Crystal, Space group, System, Method, Remark, Result, experiment
monoclinic PdAu2Sn2Sb2, "C2/m, No. 12", "(110) facet, 7.9 Å thick", PBEsol, -, work function 4.48 eV, -
monoclinic SrZn3, "C2/m, No. 12", -, PET-OMAD-S (machine-learned potential), -, shear modulus (Hill average) 18.94 GPa; Young's modulus (Hill average) 50.38 GPa; Poisson's ratio (Hill average) 0.330; longitudinal speed of sound in a polycrystal 3.522 km/s; transverse speed of sound in a polycrystal 1.775 km/s; elastic Debye temperature 219.8 K, -
hexagonal TiW2NbSe8, "P-6m2, No. 187", "Sb_W center, site fraction 1/8", HSE06, "doubtful: the cells may differ in a second way, such as a distortion that only some of them made, so their differences needn't come from the stated change", density of states within about 0.4 eV of the Fermi level 0.296 states/eV per atom, -
TiAu, -, "(100) surface slab, thickness: approx. 14 Å", r2SCAN, -, density of states within about 0.2 eV of the Fermi level 0.779 states/eV per atom; spin polarisation near the Fermi level 19.37 %; largest spin moment on one atom 1.021 μB, -
monoclinic Pt3Ni2CuAl6, "P2/m, No. 10", "Au_Ni center, site fraction 1/4", HSE06, -, density of states within about 0.4 eV of the Fermi level 0.231 states/eV per atom, -
Sc3Te4, C2/m, "(110) surface, 11.6 Å film", PBEsol, -, work function 4.28 eV, -
rhombohedral MgPt2Zn2Ga2, "R-3m, No. 166", -, PBEsol, -, lowest optical phonon at the zone centre (negative if imaginary) 54.33 cm⁻¹, -
tetragonal Sc3Pd2Cu, "P4/mmm, No. 123", "(110) facet, 6.9 Å thick", HSE06, -, density of states within about 0.2 eV of the Fermi level 0.581 states/eV per atom, -
rhombohedral MgCd5Se6, "R3, No. 146", "Te_Se center (site 2 of 4), site fraction 1/12", HSE06, -, calculated widest gap near the Fermi level 1.753 eV; calculated gap between filled and empty levels 1.753 eV, -
Hf2TiSiO8, I-4m2, "In substituting for Si, 1 in 4", HSEsol, -, calculated widest gap near the Fermi level 5.219 eV; calculated gap between filled and empty levels 0.000 eV; net spin moment of the cell 1 μB; largest spin moment on one atom 0.118 μB, -
monoclinic Rb2CdZn2S4, "C2/m, No. 12", "neutral V_Zn center, 36-atom host supercell", HSE06, "doubtful: the moment doesn't fit the electron count, so bands are partly filled on this k-mesh", calculated widest gap near the Fermi level 2.746 eV; calculated gap between filled and empty levels 0.000 eV; net spin moment of the cell 1 μB; largest spin moment on one atom 0.392 μB, -
Sb6S4Se2Te3, -, "neutral V_Sb center (site 5 of 6) in a sheet, 30-atom host supercell", HSE06, -, calculated widest gap near the Fermi level 0.579 eV; calculated gap between filled and empty levels 0.000 eV, -
Mg2Cd2S3Te, P3m1, "(11-20) surface, 4.2 Å film", HSE06, -, calculated smallest direct gap 3.562 eV, -
triclinic MnAl10Au2, "P1, No. 1", near configuration, LDA, doubtful: it includes the strain energy of another functional's geometry, interaction energy of the pair (negative for attraction) 0.357 eV, -
AlP, P42/mnm, "(001) surface, 15.6 Å film", PBEsol, -, surface energy 0.92 J/m², -
triclinic BaGe7As6P6, "P-1, No. 2", -, rVV10, doubtful: it includes the strain energy of another functional's geometry, energy of mixing from BaGe7P12 and BaGe7As12 in the R-3 structure 15.55 meV/atom, -
orthorhombic Au8Ag3In2, "Cmmm, No. 65", -, PBEsol, -, lowest optical phonon at the zone centre (negative if imaginary) 41.03 cm⁻¹, -
trigonal Ti6Pb2O, "P-3m1, No. 164", "Ge_Pb center, site fraction 1/6", BLYP, -, density of states within about 0.4 eV of the Fermi level 1.027 states/eV per atom, -
orthorhombic La2Ni3Pd4, "Fmmm, No. 69", -, LDA, -, density of states within about 0.4 eV of the Fermi level 0.931 states/eV per atom, -
orthorhombic MgZn2Se2Te, "Imm2, No. 44", "(100) facet, 4.1 Å thick", HISS, -, calculated smallest direct gap 3.926 eV, -
tetragonal Cs2InCrI2Cl4, "I4/mmm, No. 139", -, r2SCAN, -, energy of formation -1.57 eV per atom, -
alpha-diniobium carbide, "Pnma, No. 62", -, r²SCAN-L, -, density of states within about 0.4 eV of the Fermi level 0.435 states/eV per atom, -
Nb2MoSe2Te4, P3m1, "P substituting for Se (site 2 of 2), 25% P", rVV10, -, lattice constant a 3.619 Å; lattice constant c 20.42 Å; mean distance from the doped site to its 3 nearest neighbours 2.461 Å; change in volume per atom -2.717 %, -
YInO3, P63cm, "Ru substituting for In, 1 in 6", B1WC, -, calculated widest gap near the Fermi level 1.379 eV; calculated gap between filled and empty levels 1.379 eV; net spin moment of the cell 3.001 μB; largest spin moment on one atom 2.321 μB, "undoped YInO3 (P63cm): band gap 3.8 eV (powder, diffuse reflectance edge)"
CaPd2Sb, Pnma, "(110) surface, 7.8 Å film", LDA, doubtful: it includes the strain energy of another functional's geometry, surface energy 1.16 J/m², -
orthorhombic ZnGeO3 (zinc metagermanate), "Pnma, No. 62", "Ag_Zn center, site fraction 1/8", PBEsol, -, substitution energy 3.86 eV, -
SrCuBi, R3m, -, HSE06, -, density of states within about 0.2 eV of the Fermi level 0.066 states/eV per atom, -
Ca3MnGa3Ge2, -, "(10-10) surface slab, thickness t ≈ 12 Å (ordered-cell indices), Sr substitution at the outermost Ca sites", PBEsol, -, mean distance to the nearest neighbour 2.767 Å; height between the outermost atoms 11.44 Å; distance from a replaced site to the nearest atom of the rest of the film 3.020 Å, -
ScPt2Ag, I4/mmm, "neutral Ag-on-Pt antisite, 32-atom cell", r2SCAN, -, density of states within about 0.4 eV of the Fermi level 0.323 states/eV per atom, -
hexagonal Ca2HfIr3, "P63/mmc, No. 194", "neutral V_Ca center, 36-atom host supercell", r²SCAN+SOC, -, density of states within about 0.4 eV of the Fermi level 0.620 states/eV per atom, -
MnAu12Ag3, P4/mmm, "neutral Mn-on-Au antisite (site 3 of 5), 32-atom cell, from the pure elements", PBEsol, -, defect formation energy 0.19 eV, -
cubic NbFeIrAl, "F-43m, No. 216", "(110) facet, 8.6 Å thick", r2SCAN, -, net moment 0.36 μB per atom, -